[DFT-r2SCAN] CrCo2PdN [P4/mmm], +1.6% uniaxial strain along [001] (remark: doubtful: two programs disagree under PBEsol): energy difference ΔE with respect to the unstrained lattice = 0.720 meV atom⁻¹, σ (uniaxial, tension positive) = 1.577 GPa
[DFT-HSE06] rhombohedral CrPt2Al4 [R-3m]: atomic volume = 15.3 A^3/atom
[PET-OMAD-S (machine-learned potential)] triclinic Zn2CdHg2Se2Te3 [P1], P1 order with 59% unlike pairs: bulk elastic modulus = 47 GPa
[OFR2] 1T-PtSe2, +1.8% shear strain between [1-100] and [11-20]: average DOS within approximately ±0.2 eV of the Fermi level = 0.184 states/eV per atom, average Fermi velocity = 3.455 10⁵ m/s
[DFT-PBEsol] TiNi5 [Cmmm], -0.75% biaxial strain in the (001) plane: average DOS within approximately ±0.2 eV of the Fermi level = 1.022 states/eV per atom, energy difference ΔE with respect to the unstrained lattice = 1.011 meV atom⁻¹, average of the two in-plane principal stresses (tension taken as positive) = -2.057 GPa
[MS-PBEl] trigonal ordered TaW4.5Mo0.5 [P-3m1]: average DOS within approximately ±0.4 eV of the Fermi level = 0.384 states/eV per atom
[DFT-HSE06] monoclinic Ba2LaIrO6 [C2/m], -1% biaxial strain in the (001) plane: maximum local spin moment = 1.292 μB
[rev-vdW-DF2] monoclinic PbAs [C2/m]: atomic volume = 30.5 A^3/atom
[DFT-r2SCAN] tetragonal CoAlGe [P4/nmm]: atomic volume = 14.1 A^3/atom
[MVS] monoclinic NbPt2S4Te2 [C2/m]: average DOS within approximately ±0.2 eV of the Fermi level = 0.645 states/eV per atom
[WC] BaSnV2O8 [P-3m1]: bulk elastic modulus = 80 GPa
[r2SCAN+rVV10] hexagonal BaIrO3 [P63/mmc]: atomic volume = 14.4 A^3/atom; vs lab value: BaIrO3 (Pm-3m): volume 13.79 Å³/atom (diffraction)
[DFT-PBEsol] IrCo12Ga3 [P4/mmm] (remark: doubtful): mass density = 10.34 g/cm³, c lattice constant = 14.19 Å
[MACE-MPA-0 (machine-learned potential)] monoclinic Zn2GeAs3 [Cm]: Voigt–Reuss–Hill shear modulus = 19.21 GPa, aggregate Young's modulus Y (VRH) = 51.56 GPa, Poisson's ratio (Voigt–Reuss–Hill average) = 0.342, vL (polycrystal) = 3.993 km s⁻¹, transverse acoustic velocity vT in polycrystalline form = 1.955 km s⁻¹, elastic-constant Debye temperature TD = 228.0 K
[DFT (LDA)] monoclinic C7H5N [Pc] (remark: doubtful: it includes the strain energy of another functional's geometry): E_f = 0.19 eV per atom
[DFT (LDA)] tetragonal UAuP2 [I4/mmm]: atomic volume = 16.7 A^3/atom
[DFT-r2SCAN] CuCNS [P63mc], +3.38% shear strain between [0001] and [11-20]: directionally averaged hole effective mass (harmonic mean) = 0.792 m_0, energy difference ΔE with respect to the unstrained lattice = 0.482 meV atom⁻¹, shearing stress = 0.276 GPa
[DFT-HSE06] monoclinic KCN [Cc], at 1.5 GPa: calculated minimum direct band gap = 6.659 eV, median optical transition energy = 12.00 eV
[DFT-PBEsol] FeSi2 [Cmce], -1.5% biaxial strain in the (100) plane: energy difference ΔE with respect to the unstrained lattice = 8.489 meV atom⁻¹, average of the two in-plane principal stresses (tension taken as positive) = -7.641 GPa
[DFT-PBEsol] monoclinic Hg3PI3 [Pm] (remark: doubtful): mean electronic dielectric constant ε∞ = 9.015, direction-averaged n(0) = 3.002
[DFT-PBEsol] trigonal Ba2PbS3 [P-3m1]: average electron effective mass = 0.34 m_0
[DFT-PBEsol] CaBiSe2Br [C2/m]: average electron effective mass = 0.27 m_0
[DFT-PBEsol] C15 HoAl2 (remark: not the ground state): average DOS within approximately ±0.2 eV of the Fermi level = 5.449 states/eV per atom, DOS spin polarization near EF = -88.58 %, maximum local spin moment = 3.541 μB; vs lab value: ordered moment 8.6 μB (for Ho, polarized neutron diffraction)
[DFT-PBEsol] rhombohedral Zn2HfPbO6 [R3], on the lattice of Zn2HfSnO6: calculated band gap = 1.12 eV
[GFN1-xTB (tight binding)] monoclinic W2TiS5Te [Cm] (remark: doubtful: it relaxed to a cell whose proportions differ from the given one's by over 8%): calculated band gap = 0.04 eV
[LAK] NaRuFeP2 [C2] (remark: doubtful: it includes the strain energy of another functional's geometry): E_f = -0.38 eV per atom
[DFT-r2SCAN] tetragonal ZrNi2Si2 [I4/mmm], +2% biaxial strain in the (001) plane: average DOS within approximately ±0.2 eV of the Fermi level = 0.503 states/eV per atom, energy difference ΔE with respect to the unstrained lattice = 7.920 meV atom⁻¹, average of the two in-plane principal stresses (tension taken as positive) = 4.500 GPa
[optPBE-vdW] monoclinic CrV2Te4 [C2/m]: net magnetic moment μ = 0.41 Bohr magnetons per atom
[DFT-r2SCAN] cubic SrCaRuH6 [F-43m]: calculated band gap = 2.69 eV
[vdW-DF] AsGaO3 [P4mm]: average electron effective mass = 0.31 m_0
[SevenNet-l3i5 (machine-learned potential)] tetragonal Cu2AlBO4 [I-4]: atomic volume = 9.8 A^3/atom
[DFT-r2SCAN] orthorhombic Cu2CdSiSe2Te2 [Fmm2], -0.75% biaxial strain in the (100) plane: energy difference ΔE with respect to the unstrained lattice = 0.955 meV atom⁻¹, average of the two in-plane principal stresses (tension taken as positive) = -0.779 GPa